Formula  Symmetry  Case  Functional  Remark  Result  measured
Y2ZnS4  Pnma, #62  neutral Zn-site vacancy (V(Zn))  r2SCAN  -  change of the net moment by a vacancy 0.00 μB  -
ordered Hf0.25Ti0.75  P6/mmm, #191  -  r2SCAN+rVV10  -  bulk modulus 105 GPa  -
dinickel orthosilicate spinel  -  -  HSE06  -  volume 9.3 Å³ per atom  volume 9.30 Å³/atom (296 K, diffraction)
NdCu2Sn2  C2/m  (40-1) surface  RPBE  -  adsorption energy of H by RPBE 0.34 eV; adsorption energy of S by RPBE -1.17 eV; adsorption energy of H less that of S by RPBE 1.51 eV  -
LuRh2Tl(110) surface  Fm-3m, #225  -  r2SCAN  -  work function 4.02 eV  -
Y3Fe2Si3  Cmcm  -  r2SCAN  -  shear modulus 69 GPa; Young's modulus 165 GPa  -
Sc3Pt2  P-3m1, #164  -  r2SCAN  -  net magnetic moment 0.00 μB per atom  -
La5Al2(121) surface  Ibam, #72  -  r2SCAN  perhaps lowered by a distortion  surface energy 0.84 J/m²  -
Hf5NiSn3(10-12) surface  P63/mcm, #193  spin polarisation off  r2SCAN  perhaps lowered by a distortion  surface energy 1.59 J/m²  -
Ba3Ag4As4  Immm  -  r2SCAN  -  calculated band gap 0.00 eV  -
HfTi7N8  Fm-3m  neutral N vacancy  r2SCAN  -  change of the net moment by a vacancy 0.00 μB  -
NaFe(TeO3)2  Pbca  -  r2SCAN+U  -  net magnetic moment 0.00 μB per atom  -
α-titanium  P63/mmc, #194  spin polarisation off  r2SCAN+rVV10  -  volume 17.2 Å³ per atom  Ti (P63/mmc): volume 17.66 Å³/atom (diffraction)
Ca2PdZn  R3m  -  r2SCAN+rVV10  -  formation energy -0.44 eV per atom  -
Ti3NbAl2C2  P3m1, #156  -  r2SCAN  -  bulk modulus 158 GPa  -
Pd6ZnBi  P4/mmm, #123  -  r2SCAN  -  density 11.95 g/cm³; energy above competing phases 19 meV/atom; cohesive energy 3.84 eV/atom; states at Fermi level 0.73 per eV per atom  -
Ti2Rh6B(111) surface  Fm-3m, #225  -  RPA, on RPBE's structures  -  adsorption energy of CO in the RPA -1.87 eV  -
Ag2CdSiTe2Se2  C2  (100) surface  r2SCAN+rVV10  -  semilocal electron affinity 4.16 eV; semilocal ionisation energy 4.97 eV  -
CaGe(PO4)2  C2/c  -  r2SCAN+rVV10  -  volume 11.4 Å³ per atom  volume 11.48 Å³/atom (293 K, diffraction)
LaPb2Bi2  Cmcm, #63  -  r2SCAN+rVV10  -  density 10.29 g/cm³; energy above competing phases 22 meV/atom; cohesive energy 3.62 eV/atom; states at Fermi level 0.45 per eV per atom  -
Nb5Se2  I4/mmm, #139  -  r2SCAN+rVV10  -  volume 18.9 Å³ per atom  -
CaCu2In  Pmma, #51  -  r2SCAN  -  formation energy -0.28 eV per atom  -
Cu2Sb-type MnAlGe  P4/nmm  (110) surface  r2SCAN  -  work function 4.10 eV  -
Ti3GeO8  P2/m, #10  ion: Cu, by: interstitial, directions: 1  r2SCAN (on a learned potential's structures, which DFT didn't relax again where its forces were small, with any size correction from that potential's own relaxations)  -  migration barrier for interstitial Cu along the easiest path 0.134 eV  -